{"formula": "TiAl3-type VPt3", "case": "+3% biaxial strain in the (100) plane", "expt.": "unstrained VPt3 (I4/mmm): volume = 14.36 Å³/atom (diffraction)", "xc": "MEAM (force field)", "cell volume per atom [Å³ per atom]": 14.9}
{"formula": "Ag2HgGeS2Te2", "sg": "C2, #5", "case": "-1.5% uniaxial strain along [010]", "xc": "MACE-MPA-0 (machine-learned potential)", "minimum optical phonon frequency ω_min at the Γ point (imaginary modes negative) [cm⁻¹]": 23.56}
{"formula": "Cu5ZnAl2", "sg": "Cmmm, #65", "xc": "SevenNet-l3i5 (machine-learned potential)", "remark": "doubtful: it relaxed to a cell whose proportions differ from the given one's by over 8%", "ΔEf [eV per atom]": -0.19}
{"formula": "WAlS4", "sg": "Cmmm, #65", "xc": "PBEsol", "cell volume per atom [Å³ per atom]": 18.6}
{"formula": "Y6WO12", "sg": "R-3, #148", "xc": "HISS", "theoretical energy gap [eV]": 5.47}
{"formula": "VSiO2", "sg": "R-3m, #166", "xc": "r2SCAN", "minimum optical phonon frequency ω_min at the Γ point (imaginary modes negative) [cm⁻¹]": 215.9}
{"formula": "CaZrHf2O7", "sg": "C2, #5", "xc": "revM06", "theoretical smallest direct gap [eV]": 7.865}
{"formula": "Sc2ZrIn", "sg": "P4/mmm, #123", "case": "-2% biaxial strain in the (001) plane", "xc": "HSE06", "remark": "without LO-TO splitting", "top zone-centre optical mode [cm⁻¹]": 201}